(001) HfO2 surface in Pbca, #61, 5.0 Å thick / HSE06@PBE / calculated VBM–CBM gap: 5.00 eV; vs experiment: bulk HfO2 (phase not stated): band gap = 5.8 eV
rutile TiO2 / AM05 / calculated VBM–CBM gap: 1.76 eV; vs experiment: band gap = 3.03 eV (rutile, bulk)
SnGeSe4, 2D slab / RPBE+D3 / calculated VBM–CBM gap: 0.38 eV
B3 AlP / GW (G0W0 from PBE) / calculated VBM–CBM gap: 2.40 eV; vs experiment: band gap = 2.52 eV (zincblende, 300 K, indirect)
MgZnSe2 in P63mc, (10-10) surface, 7.2 Å film / DFT (LDA) / calculated VBM–CBM gap: 1.72 eV
NbN, film with its surfaces parallel to the (10-10) planes, ca. 8 Å thick, outermost niobium exchanged for zirconium / DFT-PBE / calculated VBM–CBM gap: 0.00 eV
InGaNAs in P3m1, (11-20) surface, 3.6 Å film / RPBE / calculated VBM–CBM gap: 1.44 eV
(11-20) Na3Li3Bi2 surface in P-6m2, #187, 7.8 Å thick / DFT-PBE (remark: doubtful: the gap is so narrow that the bands may be crossed or inverted) / calculated VBM–CBM gap: 0.05 eV
3R-MoS2 in R3m, sheet, 4 layers / DFT-HSE06 / calculated VBM–CBM gap: 1.46 eV
InAl2GaO6 in R3, #146 / HSE06@PBE / calculated VBM–CBM gap: 5.01 eV
La4N3F3 in P2/m, #10 / DFT-HSE06 / calculated VBM–CBM gap: 2.41 eV
LaAgAl3 in I4mm, #107 / DFT-PBE / calculated VBM–CBM gap: 0.00 eV
(100) SiGeO4 surface in Cmmm, #65, 9.2 Å thick / optB88-vdW / calculated VBM–CBM gap: 2.09 eV
(11-20) MgInAlO4 surface in R3m, #160, 5.0 Å thick / PBE+D3(BJ) / calculated VBM–CBM gap: 1.61 eV
Au3CuSn4 in C2/m / PBEsol+D3(BJ) / calculated VBM–CBM gap: 0.00 eV
Sr2CaPbO in P4/mmm / DFT-PBEsol / calculated VBM–CBM gap: 0.00 eV
BN in P-6m2, #187 / GLLB-SC / calculated VBM–CBM gap: 7.25 eV; vs experiment: optical gap = 6.04 eV (deep-UV cryogenic micro-photoluminescence of the exciton)
MgZnO2 in P4/mmm, #123 / DFT-PBE / calculated VBM–CBM gap: 1.55 eV; vs experiment: Mg0.5Zn0.5O (alloy): band gap = 4.5 eV (film)
beta-tin-type InSb in I-4m2, (100) surface, 14.5 Å film / DFT-PBE / calculated VBM–CBM gap: 0.00 eV; vs experiment: bulk InSb (zincblende, F-43m): band gap = 0.17 eV (300 K)
HfZrSiGeO8 in I-4, #82 / DFT (LDA) / calculated VBM–CBM gap: 3.97 eV
AuAlSe2 in Pmn2_1, #31 / DFT (LDA) / calculated VBM–CBM gap: 0.32 eV
(010) Sc2InN3 surface in Immm, #71, 9.2 Å thick / DFT-PBE / calculated VBM–CBM gap: 1.21 eV
NaTl, (001) film, about 8 Å thick, with Ag for the outermost Na / LDA (VWN) / calculated VBM–CBM gap: 0.00 eV
GaSn, film with its surfaces parallel to the (100) planes, ca. 11 Å thick, outermost tin exchanged for lead / DFT-r2SCAN / calculated VBM–CBM gap: 0.00 eV
(11-20) InAlO3 surface in R3m, #160, 8.1 Å thick / HSE06@PBE / calculated VBM–CBM gap: 3.18 eV
(100) HfZrO4 surface in Cmmm, #65, 10.2 Å thick / DFT-r2SCAN / calculated VBM–CBM gap: 2.98 eV
BiSbSTe2 in Pm, (010) surface, 10.5 Å film / DFT-PBEsol / calculated VBM–CBM gap: 0.53 eV
NbS2 in R-3m, #166, 2D slab, thickness 1 layer / r2SCAN+rVV10 / calculated VBM–CBM gap: 0.00 eV; vs experiment: bulk NbS2 (phase not stated): band gap = 0 eV (a metal, no gap)
wurtzite-derived MgGeN2 / HSE06@PBE / calculated VBM–CBM gap: 4.07 eV; vs experiment: MgGeN2 (Pna21): band gap = 4.28 eV (film, optical transmittance)
(001) Ta2NbC3 surface in Immm, #71, 14.2 Å thick / DFT-PBEsol / calculated VBM–CBM gap: 0.00 eV
BaSrTi2O6 in Imm2 / B3LYP / calculated VBM–CBM gap: 3.94 eV; vs experiment: Ba0.5Sr0.5TiO3 (alloy, Pm-3m): optical gap = 3.2 eV (film, spin-coated at 8000 rpm on Si(100), annealed 850 C, reflectance Tauc plot)
Ti2Cl3Br3 in Cm, #8, 2D slab, layer count 2 / optB88-vdW / calculated VBM–CBM gap: 0.00 eV